According to DFT (PBEsol), B2 NiMn in Pm-3m has a volume of 11.9 Å³ per atom. In experiments on it, the volume is 13.23 Å³/atom (diffraction). At the DFT (PBEsol) level, AlB2As3 in P3m1 shows a volume of 16.5 Å³ per atom. At the DFT (PBEsol) level, PtPdGeSi in Pm shows a volume of 15.4 Å³ per atom. According to MACE-MPA-0 (machine-learned potential), CeRu4P12 in Im-3 (at a pressure of 2 GPa) has a volume of 15.3 Å³ per atom. At the PBE+D3(BJ) level, WSSe in P3m1 (uniaxial strain ε = -0.75% along [11-20]) shows a volume of 18.5 Å³ per atom. At the SevenNet-l3i5+D3(BJ) (machine-learned potential) level, Cd2AsI in R3m shows a volume of 32.6 Å³ per atom. According to DFT (PBE), KNbH3 in Pm-3m ((111) plane strained biaxially by +1%) has a volume of 12.8 Å³ per atom. According to CHGNet 0.3.0 (machine-learned potential), MnFe4 in I4/mmm ((001) plane strained biaxially by +1%) (remark: doubtful: it relaxed to a cell whose proportions differ from the given one's by over 8%) has a volume of 10.8 Å³ per atom. At the DFT-LDA level, zinc-blende Sn0.5Ge0.5 shows a volume of 28.2 Å³ per atom. According to DFT (PBE), WMo in Cmmm has a volume of 16.0 Å³ per atom. At the DFT (PBE) level, SnSi5 in P31m shows a volume of 22.7 Å³ per atom. According to r2SCAN+D3(BJ), NbSSe in P6_3mc (at a pressure of 1 GPa) has a volume of 20.4 Å³ per atom. At the DFT (PBE) level, TaRe2Mo2P5 in Amm2 shows a volume of 14.7 Å³ per atom. According to r2SCAN meta-GGA, HgSiN2 in P3m1 ((11-20) plane strained biaxially by +2.4%) has a volume of 12.7 Å³ per atom. At the SevenNet-0 (machine-learned potential) level, In2ScAlN4 in R3m ((0001) plane strained biaxially by -1%) shows a volume of 11.4 Å³ per atom. According to AM05, Ta2NbCN2 in Amm2 has a volume of 11.5 Å³ per atom. At the MEAM (force field) level, SiC4 in R3m shows a volume of 7.1 Å³ per atom. At the DFT (PBEsol) level, LiBiSeTe in Pmn2_1 (uniaxial strain ε = +1% along [001]) shows a volume of 27.0 Å³ per atom. According to Stillinger-Weber (force field), CdZnSSe in Pmc2_1 has a volume of 23.7 Å³ per atom. At the SevenNet-l3i5 (machine-learned potential) level, TaNbSe5 in P2/m shows a volume of 29.2 Å³ per atom. According to r2SCAN meta-GGA, TiSiO4 in Cmmm ((001) plane strained biaxially by +1%) has a volume of 9.2 Å³ per atom. At the r2SCAN meta-GGA level, YB3O6 in Ibam (-2.4% biaxial strain in the (100) plane) shows a volume of 9.5 Å³ per atom. According to PET-OMAD-S (machine-learned potential), Cd2SeTe in R3m (-1% biaxial strain in the (0001) plane) has a volume of 30.8 Å³ per atom. According to r2SCAN+rVV10, Mn3Ir in P63/mmc has a volume of 11.3 Å³ per atom. At the MACE-MPA-0 (machine-learned potential) level, YLuSi2O7 in C2/c shows a volume of 13.1 Å³ per atom. At the DFT (PBEsol) level, CuO in P4_2/mmc shows a volume of 10.7 Å³ per atom. In experiments on CuO (C2/c), the volume is 10.11 Å³/atom (diffraction). At the PBE+U level, Li3Mn6O13 in C2/m shows a volume of 11.2 Å³ per atom. According to PET-OMAD-S (machine-learned potential), YSc2InN4 in Pmm2 ((001) plane strained biaxially by +2%) has a volume of 12.7 Å³ per atom. At the DFT (PBEsol) level, Hf5ZrN6 in P2/m (+1% biaxial strain in the (001) plane) shows a volume of 11.5 Å³ per atom. According to r2SCAN meta-GGA, VMoC in P3m1 ((11-20) plane strained biaxially by +1%) has a volume of 11.8 Å³ per atom. At the DFT (PBEsol) level, wurtzite InP in P63mc shows a volume of 25.4 Å³ per atom. Experiment gives InP (F-43m) a volume of 25.41 Å³/atom (diffraction). At the PET-OMat-S (machine-learned potential) level, MgCoO2 in P3m1 (remark: not the ground state) shows a volume of 12.3 Å³ per atom.